## ScSi2TaO8 (I-4m2, No. 119)
SevenNet-0 (machine-learned potential) results
formation energy per atom: -2.96 eV/atom

## AgTiHf (I4mm, No. 107)
PET-OMat-S (machine-learned potential) results
formation energy per atom: -0.08 eV/atom

## NbMoCN (P3m1)
DFT (PBE) results
formation energy per atom: -0.53 eV/atom

## ordered LiTa0.5Nb0.5O3 (R3, No. 146)
DFT (PBE) results
remark: doubtful: it includes the strain energy of another functional's geometry
formation energy per atom: -2.63 eV/atom

## delta′-NbN (P63/mmc, No. 194)
DFT (r2SCAN) results
formation energy per atom: -1.31 eV/atom
observed: NbN (hexagonal): formation enthalpy -56.8 kcal/mol

## RuNiGeSi (P21)
r²SCAN+rVV10 results
formation energy per atom: -0.42 eV/atom

## WTeSe (Pm), sheet, 1 layer
SevenNet-0 (machine-learned potential) results
remark: doubtful: it includes the strain energy of another functional's geometry
formation energy per atom: -0.38 eV/atom

## AsN (Cmc21, No. 36)
PET-MAD-S 1.6 (machine-learned potential) results
remark: doubtful: it includes the strain energy of another functional's geometry
formation energy per atom: 0.30 eV/atom

## CuS2 (Pa-3, No. 205)
PBE+D3 results
remark: doubtful: it includes the strain energy of another functional's geometry
formation energy per atom: -0.27 eV/atom

## vacancy-ordered double perovskite Cs2TeCl6
DFT (PBEsol) results
formation energy per atom: -1.39 eV/atom

## ordered Cd0.2Hg0.2Zn0.6S (R3m, No. 160)
DFT (PBE) results
remark: doubtful: it includes the strain energy of another functional's geometry
formation energy per atom: -0.59 eV/atom

## MgCd2HgTe4 (Cm)
SevenNet-0+D3(BJ) (machine-learned potential) results
formation energy per atom: -0.41 eV/atom

## AgCo (P-6m2, No. 187)
DFT (PBE) results
formation energy per atom: 0.44 eV/atom

## Ga4InAlSb6 (Cm, No. 8)
MACE-MPA-0+D3(BJ) (machine-learned potential) results
formation energy per atom: -0.09 eV/atom

## C40 TaSi2 (P6422, No. 181)
SevenNet-l3i5 (machine-learned potential) results
formation energy per atom: -0.47 eV/atom
observed: formation enthalpy -119.3 kJ/mol (298 K)

## arsenopyrite FeAsS
DFT (PBE) results
remark: doubtful: it includes the strain energy of another functional's geometry
formation energy per atom: -0.44 eV/atom

## FeB-type TiSi (Pnma)
BLYP results
remark: doubtful: it includes the strain energy of another functional's geometry
formation energy per atom: -0.52 eV/atom
observed: formation enthalpy -143 kJ/mol, or -0.741 eV/atom (mass spectrometry)

## Au2Na (P63/mmc, No. 194)
PET-MAD-S 1.6 (machine-learned potential) results
formation energy per atom: -0.35 eV/atom

## CdZn4MgO6 (Cm, No. 8)
SevenNet-0 (machine-learned potential) results
formation energy per atom: -1.59 eV/atom

## C49 TiSi2
DFT (LDA) results
remark: doubtful: it includes the strain energy of another functional's geometry
formation energy per atom: -0.63 eV/atom
observed: TiSi2 (orthorhombic, Fddd): formation enthalpy -42.9 kcal/mol, or -0.62 eV/atom

## ordered Ta0.8Nb0.2C (R-3m, No. 166)
DFT (LDA) results
formation energy per atom: -0.72 eV/atom

## ZnSnBr6 (R3), sheet, 1 layer
PBE+D3(BJ) results
formation energy per atom: -0.89 eV/atom

## Pb4S3O, sheet
DFT (PBE) results
formation energy per atom: -0.42 eV/atom

## ordered W0.5Mo0.5N (P3m1, No. 156)
PET-MAD-S 1.6 (machine-learned potential) results
formation energy per atom: -0.21 eV/atom

## ordered Sc0.5Al0.5N (C2/m, No. 12)
DFT (r2SCAN) results
formation energy per atom: -1.70 eV/atom

## ordered Na0.5Li0.5NbO3 (R3, No. 146)
DFT (PBEsol) results
remark: doubtful: it includes the strain energy of another functional's geometry
formation energy per atom: -2.59 eV/atom

## SnSeS (Imma, No. 74)
DFT (r2SCAN) results
remark: doubtful: it includes the strain energy of another functional's geometry
formation energy per atom: -0.46 eV/atom

## TaWC (P3m1)
DFT (PBEsol) results
formation energy per atom: -0.38 eV/atom

## VTiGeSi3 (C2, No. 5)
DFT (PBE) results
formation energy per atom: -0.42 eV/atom

## L11 PdPt
PET-OMAD-S (machine-learned potential) results
formation energy per atom: -0.05 eV/atom

## ordered Hf0.5Ti0.5Mo0.5W0.5O4 (Pmmm, No. 47)
DFT (PBEsol) results
remark: doubtful: it includes the strain energy of another functional's geometry
formation energy per atom: -2.67 eV/atom

## NbMoN2 (P-6m2)
DFT (PBE) results
remark: doubtful: it includes the strain energy of another functional's geometry
formation energy per atom: -0.73 eV/atom